SrBi2Ta2O9 (I4/mmm): calculated and measured properties

Lattice constant a. Measurements give 3.927 Å (diffraction). Calculations give 3.911 Å with DFT (r2SCAN).

Lattice constant c. Experiment gives 25.142 Å (diffraction). Calculations give 24.7 Å with DFT (r2SCAN).

Volume. Experiment gives 13.85 Å³/atom (diffraction). Calculations give 13.42 Å³/atom with hybrid DFT (HSE06), 13.33 Å³/atom with PET-OMAD-S (machine-learned potential), 13.27 Å³/atom with r2SCAN+rVV10, 13.44 Å³/atom with DFT (r2SCAN), 13.89 Å³/atom with PET-OMat-S (machine-learned potential), 13.35 Å³/atom with DFT (PBEsol) and 13.33 Å³/atom with r2SCANh.